Ca2 Hf1 O4 in Pbam by HSE06 → calculated bandgap 5.5 eV
O6 Sb1 Sn1 V1 in P3̄1c by HSE06 → calculated bandgap 2.0 eV
Mg2 Ni3 Sn1 in P6₃/mmc by HSE06 → calculated bandgap 0.0 eV
Tl2AgCaCl5 in Cmc21 by HSE06 → calculated bandgap 4.0 eV
Pt4 Si4 Sr1 in I422 by r²SCAN → calculated bandgap 0.0 eV
Ca7NbSi2N9 in P21/m by HSE06 → calculated bandgap 3.2 eV
Cd1 Na2 S6 Si2 in Cc by HSE06 → calculated bandgap 4.1 eV
MgFeF4 in Cmmm by GW (G0W0@r2SCAN) → calculated bandgap 5.8 eV
La6 S14 Ti3 in P3 by HSE06 → calculated bandgap 1.1 eV
La4 N2 S3 in Pnnm by HSE06 → calculated bandgap 1.9 eV
K1 Np3 O12 Rb4 in Im3̄m by r²SCAN → calculated bandgap 0.6 eV
Mg2SeS in P3m1 by HSE06 → calculated bandgap 3.9 eV
Ag1 P2 Se6 Y1 in P3̄1c by HSE06 → calculated bandgap 2.4 eV
Ag2 Au1 S2 in I4/mmm by r2SCAN+rVV10 → calculated bandgap 0.0 eV
Ca2 Ce1 N4 Ta1 in P2/m by r²SCAN → calculated bandgap 0.0 eV
LFP (LiFePO₄) in Cmcm by HSE06 → calculated bandgap 4.2 eV
B1 Ca1 Ni3 Pd1 in P6/mmm by r²SCAN → calculated bandgap 0.0 eV
F8 Na2 Np1 Sr1 in I4̄m2 by HSE06 → calculated bandgap 4.1 eV
skutterudite CeRu₄As₁₂ by HSE06 → calculated bandgap 0.0 eV; vs measured: optical gap = 0.1 eV (filled skutterudite, optical)
Ga2 O6 Sr1 Ti1 in C2/c by HSE06 → calculated bandgap 5.3 eV
Ni1 Pb3 Pr5 in P6₃/mcm by r²SCAN (remark: 4f levels left out) → calculated bandgap 0.0 eV
C₁₂H₈INO₂ in Fdd2 by HSE06 → calculated bandgap 2.5 eV
Br6 Ca1 Rb1 V1 in P312 by HSE06 → calculated bandgap 2.7 eV
Cs2La10Co2I17 in C2/m by r2SCAN+rVV10 → calculated bandgap 0.1 eV
C₉H₁₅NO₂ in P1 by r2SCAN+rVV10 → calculated bandgap 3.9 eV
Pt1 S4 Sc6 in Cmcm by HSE06 → calculated bandgap 0.0 eV
B1 Co1 Fe3 Y1 in P6/mmm by r²SCAN → calculated bandgap 0.0 eV
thallium formate (TlHCO₂) in Pnna by HSE06 → calculated bandgap 4.4 eV
Bi1 Cl6 Li1 Sn1 in P3̄1c by HSE06 → calculated bandgap 3.3 eV
Mg1 Sr2 Zn2 in P4/mbm by r²SCAN → calculated bandgap 0.0 eV
Ag2 Cd1 S4 Si1 in I4̄2m by HSE06 → calculated bandgap 2.1 eV; vs measured: Ag2 Cd1 S4 Si1 (Pmn21): band gap = 2.56 eV (powder, diffuse reflectance)
O5 Pb2 Re1 in P2/c by HSE06 → calculated bandgap 1.2 eV